With r2SCAN+rVV10, we obtain for Mg1 O6 Sb1 Ta1 [P321, #150] a volume per atom of 10.8 Å³ per atom.
Experiment gives O2 Ti1 (P42/mnm) a volume of 10.40 Å³/atom (diffraction). Calculations on O2 Ti1 [P-31m, #162] with r2SCAN yield a volume per atom of 10.2 Å³ per atom.
Calculations on Li4Pm2TlIn [P4/mmm] with r2SCAN+rVV10 yield a volume per atom of 20.6 Å³ per atom.
Calculations on Se2 Si1 Te2 [P1, #1] with r2SCAN+rVV10 yield a volume per atom of 30.4 Å³ per atom.
Experiment gives Al1 O4 P1 (P3121) a volume of 12.86 Å³/atom (diffraction). With r2SCAN, we obtain for Al1 O4 P1 [Fddd, #70] a volume per atom of 20.8 Å³ per atom.
With r2SCAN+rVV10, we obtain for Mg3 O5 Te1 [P2_1, #4] a volume per atom of 12.3 Å³ per atom.
With r2SCAN, we obtain for Mg1 N2 Sn1 [I-42d, #122] a volume per atom of 13.9 Å³ per atom.
Calculations on Ca3 O5 Ti1 [Pnma, #62] with r2SCAN yield a volume per atom of 14.8 Å³ per atom.
Calculations on Al3 Ir1 Mo1 [I4mm, #107] with r2SCAN yield a volume per atom of 14.5 Å³ per atom.
Measurements on Al2Ge2O7 (C2/c) find a volume of 11.39 Å³/atom (diffraction). With PBEsol, we obtain for Al2Ge2O7 [P1] a volume per atom of 9.9 Å³ per atom.
With r2SCAN, we obtain for Pt2Au2ZrO5 [P-3m1] a volume per atom of 14.3 Å³ per atom.
Calculations on Ga2 O5 Se1 [C2/m, #12] with r2SCAN+rVV10 yield a volume per atom of 12.1 Å³ per atom.
With r2SCAN, we obtain for Ca2 Cu1 In1 [Cmcm, #63] a volume per atom of 26.7 Å³ per atom.
With r2SCAN, we obtain for Ba9 Na2 Ni4 O18 [P321, #150] a volume per atom of 14.9 Å³ per atom.
Calculations on SnNb2O7 [Pnma] with r2SCAN+rVV10 yield a volume per atom of 12.1 Å³ per atom.
Calculations on Cd2BeO3 [P63mc] with r2SCAN yield a volume per atom of 12.0 Å³ per atom.
With r2SCAN+rVV10, we obtain for F1 Ga1 Pt2 Se5 [Cm, #8] a volume per atom of 20.6 Å³ per atom.
Calculations on Mo9 Si1 [P-1, #2] with r2SCAN yield a volume per atom of 15.3 Å³ per atom.
When SrHI (P4/nmm) is measured, the volume is 26.91 Å³/atom (diffraction). With r2SCAN, we obtain for SrHI [P4/nmm] a volume per atom of 27.4 Å³ per atom.
With r2SCAN, we obtain for HfWO4 [P21/c] a volume per atom of 11.6 Å³ per atom.
With r2SCAN, we obtain for Ca1 Se3 Zr1 [P2_1/m, #11] a volume per atom of 27.7 Å³ per atom.
With r2SCAN+rVV10, we obtain for Rh1 Sb3 Zn3 [C2/m, #12] a volume per atom of 21.3 Å³ per atom.
Calculations on MnHf2TaN5 [C2] with r2SCAN yield a volume per atom of 12.6 Å³ per atom.
With r2SCAN, we obtain for Fe2CuGe [F-43m] a volume per atom of 12.3 Å³ per atom.
With r2SCAN+U, we obtain for Ga1 In2 Mn1 O6 [P-6m2, #187] a volume per atom of 11.6 Å³ per atom.
Experimentally, NaMnF3 (Pnma) has a volume of 12.76 Å³/atom (diffraction). Calculations on perovskite NaMnF3 with r2SCAN+U yield a volume per atom of 12.6 Å³ per atom.
Calculations on La1 Nb1 O3 [Pma2, #28] with r2SCAN yield a volume per atom of 14.2 Å³ per atom.
Calculations on Ca3 Se5 Si1 [R-3m, #166] with r2SCAN yield a volume per atom of 27.3 Å³ per atom.
Calculations on BiAlO4 [I41md] with r2SCAN yield a volume per atom of 11.2 Å³ per atom.
Calculations on O1 Zn2 [P2_1, #4] with r2SCAN yield a volume per atom of 13.0 Å³ per atom.
With r2SCAN, we obtain for Ac1 Mn1 N2 [C2, #5] a volume per atom of 15.9 Å³ per atom.
Calculations on In2 O4 Sn1 [Pbca, #61] with r2SCAN+rVV10 yield a volume per atom of 15.1 Å³ per atom.